First-principles data

- AlAs2Ga5Sb4 in No. 5: MACE-MPA-0+D3(BJ) (machine-learned potential) E_f -0.17 eV/atom
- Al3InSb4 in No. 215: r2SCAN E_f -0.25 eV/atom
- Al3As2In3P4 in No. 8: PET-MAD-S 1.6+D3(BJ) (machine-learned potential) E_f -0.49 eV/atom
- MnP-type NiSi: LDA (remark: doubtful: it includes the strain energy of another functional's geometry) E_f -0.60 eV/atom; vs experimental value: formation enthalpy = -20.6 kcal/mol (298 K)
- Ag3Co in No. 221: r2SCAN (remark: not the ground state; doubtful: it includes the strain energy of another functional's geometry) E_f 0.44 eV/atom
- K5NaSb2 in No. 156: MS2 E_f -0.40 eV/atom
- Hf2N2O in No. 15: LAK (remark: doubtful: it includes the strain energy of another functional's geometry) E_f -2.49 eV/atom
- TiV3CoPd3Si4 in Pm: PBEsol E_f -0.65 eV/atom
- La2LuO6Sc in No. 156: PBEsol E_f -3.51 eV/atom
- CaSn in Cmcm: PET-OMat-S (machine-learned potential) E_f -0.66 eV/atom; vs experimental value: formation enthalpy = -38 kcal/mol (298 K)
- FeB-type PtY: PW91 E_f -1.30 eV/atom; vs experimental value: formation enthalpy = -208 kJ/mol (powder, direct synthesis calorimetry at 1473 K)
- AgBr6InRb2 in No. 225: PBE (remark: doubtful: it includes the strain energy of another functional's geometry) E_f -1.19 eV/atom
- GeBiSbTe4 in R3m: r²SCAN+rVV10 (remark: doubtful: it includes the strain energy of another functional's geometry) E_f -0.15 eV/atom
- AsNa3S2Se2 in No. 4: PBEsol E_f -0.73 eV/atom
- NiSnTe4Tl2 in No. 121: PET-OMat-S (machine-learned potential) (remark: doubtful: it relaxed to a cell whose proportions differ from the given one's by over 8%) E_f -0.15 eV/atom
- AlNTi2 in No. 194: PET-OMat-S (machine-learned potential) E_f -1.20 eV/atom
- GeO4Si in No. 31: MACE-MPA-0 (machine-learned potential) E_f -2.26 eV/atom
- Hf2N2Zr in No. 10: PET-MAD-S 1.6 (machine-learned potential) E_f -1.57 eV/atom
- CoI2O8 in No. 148: rev-vdW-DF2 E_f -0.35 eV/atom
- NbSe2 in P63/mmc, sheet, 1 layer: PET-OMAD-S (machine-learned potential) (remark: doubtful: it includes the strain energy of another functional's geometry) E_f -0.86 eV/atom
- LuYO3 in P2/m: vdW-DF (remark: doubtful: it includes the strain energy of another functional's geometry) E_f -3.83 eV/atom
- NbMoS4 in Cm, sheet, 1 layer: r2SCAN (remark: doubtful: it includes the strain energy of another functional's geometry) E_f -1.08 eV/atom
- O8Sn3W in No. 47: PBEsol E_f -1.74 eV/atom
- SnGeSiN4 in P21/m: PET-OMat-S (machine-learned potential) E_f -0.28 eV/atom